[HSE03] CuAlC2O6 (space group R-3), +1.5% biaxial strain in the (0001) plane, other dimensions held: calculated bandgap = 3.3 eV
[SCAN] Sr (space group Fm-3m): calculated bandgap = 0.0 eV; vs experimental value: band gap = 0 eV (a metal, no gap)
[HSE06@PBE] ordered AlSb0.75As0.25 (space group Amm2): calculated bandgap = 1.0 eV
[DFT (PBE)] CuO2 (space group Cmcm): calculated bandgap = 0.0 eV
[DFT (PBE)] cubic CsPbBr3 (space group Pm-3m), -0.8% uniaxial strain along [111]: calculated bandgap = 1.5 eV
[PW91] Zr5TaC4 (space group P3m1), at 3 GPa: calculated bandgap = 0.0 eV
[PBE0@PBE] AlGaN2 (space group P3m1), -1% uniaxial strain along [1-100]: calculated bandgap = 4.6 eV
[GW (G₀W₀@PBE)] cubic KNbO3, +0.75% shear strain between [001] and [110]: calculated bandgap = 2.5 eV